Simulation summary

cubic BAs (F-43m), 12 GPa
functional: r²SCAN
cell volume per atom: 12.7 Å³ per atom
observed: BAs (F-43m) at ambient pressure: volume = 13.63 Å³/atom (diffraction)

ScGaN2 (R-3m), constrained to the ScInN2 lattice
functional: GGA-PBEsol
mean NN distance: 2.272 Å
mean distance d_avg of the 6 nearest atoms from the Ga site: 2.262 Å

CaO, 8 GPa
functional: PET-OMAD-S (machine-learned potential)
remark: without LO-TO splitting
top zone-centre optical mode: 312 cm-1
observed: CaO (Fm-3m) at ambient pressure: highest zone-centre phonon = 295 cm⁻¹ (infrared dielectric response)

perovskite KZnF3, 12 GPa
functional: GGA-PBEsol
bulk modulus: 134 GPa
observed: KZnF3 (Pm-3m) at ambient pressure: bulk modulus = 80 GPa (adiabatic)

NaSbN2 (R-3m)
functional: PW91+SOC
harmonic mean of the directional hole effective masses: 1.782 m0

ZrO2 (I41/amd), constrained to the TiO2 lattice
functional: LDA
calculated Eg: 3.77 eV
observed: unstrained ZrO2 (phase not stated): band gap = 5.8 eV

TaCu2Ga (Fm-3m)
functional: LDA
calculated Eg: 0.00 eV

rock-salt PbTe, +1% isotropic strain within the (001) plane
functional: GGA-PBE
cell volume per atom: 36.0 Å³ per atom
observed: unstrained PbTe (Fm-3m): volume = 33.90 Å³/atom (diffraction)